* Cd3MgZn2O6 [P31m]: GGA-PBEsol ΔH$_f$ -1.40 eV atom⁻¹
* C$_2$N$_4$Ti$_3$V$_3$ [C2/m], -1.2% equibiaxial strain in (001): GGA-PBE near-Fermi-level density of states (DOS, window half-width ≈ 0.4 eV) 0.513 states/eV per atom, strain-induced change in total energy 5.114 meV atom⁻¹, mean in-plane stress (negative in compression) -7.389 GPa
* Pb3Zr2TiO9 [Amm2], -1.5% biaxial strain in the (100) plane: MACE-MPA-0 (machine-learned potential) strain-induced change in total energy 3.611 meV atom⁻¹, mean in-plane stress (negative in compression) -2.830 GPa
* tantalum molybdenum carbide (Ta$_4$MoC$_5$) [R-3m], -0.75% equibiaxial strain in (10-10): GGA-PBEsol a-axis length 3.133 Å, lattice parameter c 37.90 Å, D$_{calc}$ 13.69 g cm⁻³, mean nearest-neighbor separation 2.195 Å, shortest Ta–neighbor distance in the first coordination shell 2.193 Å, longest center-to-vertex distance in the Ta coordination polyhedron 2.222 Å
* zirconium tungsten silicide (ZrW$_3$Si$_4$) [Pmm2]: PET-OMat-S (machine-learned potential) (remark: doubtful: it relaxed to a cell whose proportions differ from the given one's by over 8%) B$_0$ 180 GPa
* O$_6$PbSb$_2$ [R3]: SevenNet-l3i5 (machine-learned potential) ΔH$_f$ -1.18 eV atom⁻¹
* aluminum tantalum oxide (AlTaO$_4$) [P2/c], at 5 GPa: GGA-PBE theoretical band-gap energy 3.65 eV
* ReNb3S4Se4 [P3m1]: GGA-PBE near-Fermi-level density of states (DOS, window half-width ≈ 0.4 eV) 0.692 states/eV per atom
* CSiSnTa [Cm], at 0.5 GPa: GGA-PBEsol volume 16.5 Å3/atom
* CuCo$_3$ intermetallic [R-3m]: SevenNet-0 (machine-learned potential) lowest zone-center optical phonon frequency (negative if imaginary) 45.16 1/cm
* niobium tungsten sulfide (NbWS$_4$), sheet, +1.2% in-plane biaxial strain: RPBE near-Fermi-level density of states (DOS, window half-width ≈ 0.2 eV) 0.433 states/eV per atom
* ScCu2GaO4 [P-3m1]: GGA-PBEsol B$_0$ 154 GPa
* pyrite-type MgTe2 [Pa-3]: HSE06@PBE theoretical band-gap energy 1.69 eV
* ClCo$_2$P [R3m]: rev-vdW-DF2 volume 16.5 Å3/atom
* Li$_2$SmNd intermetallic [Fm-3m]: PET-OMat-S (machine-learned potential) (remark: without LO-TO splitting) highest phonon wavenumber at q = 0 (without LO–TO splitting) 301 1/cm
* GeZnSSe [Amm2]: LDA near-Fermi-level density of states (DOS, window half-width ≈ 0.2 eV) 0.326 states/eV per atom, average Fermi velocity 5.466 10⁵ m/s
* Ba$_2$I$_2$O [Ibam], -2.25% equibiaxial strain in (001): GGA-PBE strain-induced change in total energy 5.976 meV atom⁻¹, mean in-plane stress (negative in compression) -1.138 GPa
* zirconium tungsten nitride (ZrWN$_2$) [P-3m1]: GGA-PBEsol ΔH$_f$ -0.98 eV atom⁻¹
* Ta [Fm-3m]: GGA-PBE D$_{calc}$ 15.96 g cm⁻³, mean nearest-neighbor separation 2.986 Å, a-axis length 4.223 Å, Ta-site bond length averaged over the 12 nearest neighbours 2.986 Å; vs experiment: Ta (cubic, Im-3m): density 16.6 g/cm³
* scandium gallium zinc oxide (ScGaZnO$_4$) [Imma]: LDA (remark: doubtful: it includes the strain energy of another functional's geometry) ΔH$_f$ -2.65 eV atom⁻¹
* GaAlSb2 [P-4m2]: AM05 B$_0$ 52 GPa
* ordered LiTa$_{0.5}$Nb$_{0.5}$O$_3$ [R-3], biaxially strained by +2.4% in the (0001) plane, cell otherwise fixed: GGA-PBE CBM effective mass 0.59 m_0
* zinc-blende ClCu [F-43m]: GGA-PBEsol hole eff. mass (directional harmonic avg.) 0.698 m_0; vs experiment: hole mass 2 m_e (experimental value from a literature table)
* AlCuSSe [R3m], biaxially strained by -2.25% in the (11-20) plane, cell otherwise fixed: PET-MAD-S 1.6 (machine-learned potential) (remark: without LO-TO splitting) highest phonon wavenumber at q = 0 (without LO–TO splitting) 543 1/cm
* Mg3CdZn2O6 [P3m1], +2% biaxial strain in the (0001) plane, other dimensions held: GGA-PBE strain-induced change in total energy 7.504 meV atom⁻¹, mean in-plane stress (negative in compression) 4.694 GPa
* InGa2AlSb4 [Pmm2], -0.5% uniaxial strain along [100]: GGA-PBEsol theoretical band-gap energy 0.16 eV
* As$_4$Ga$_3$In$_3$Sb$_2$ [Cm]: PET-MAD-S 1.6+D3(BJ) (machine-learned potential) lowest zone-center optical phonon frequency (negative if imaginary) 44.74 1/cm
* MgO$_3$Si [Cm], at 2.5 GPa: r²SCAN theoretical smallest direct gap 2.520 eV; vs experiment: MgO3Si (enstatite, Pbca) at ambient pressure: band gap 8.8 eV (300 K, normal-incidence specular reflectance)
* cobalt bromide (CoBr$_2$), sheet, +1.5% in-plane biaxial strain: GGA-PBEsol work function Φ 5.84 eV
* lead tin titanium oxide (Pb$_2$SnTiO$_6$) [P4/mmm]: LDA (remark: doubtful) hole eff. mass (directional harmonic avg.) 1.520 m_0
* Fe$_3$Al intermetallic [Fm-3m]: GGA-PBEsol volume 11.5 Å3/atom
* niobium vanadium phosphide (NbVP) [Pnma]: GGA-PBE ΔH$_f$ -0.90 eV atom⁻¹